Calculated properties

| Compound | Functional | Lattice parameter along the a axis [Å] | c-axis length [Å] | Mass per unit volume [g/cm³] | Average nearest-neighbor distance [Å] | Separation of the closest pair of atoms [Å] | experiment |
|---|---|---|---|---|---|---|---|
| rhombohedral Sb | GGA-PBE | 4.377 | 11.49 | 6.363 | 2.954 | 2.954 | a = 4.308, c = 11.274 Å, density 6684 kg/m³ (α, 293 K) |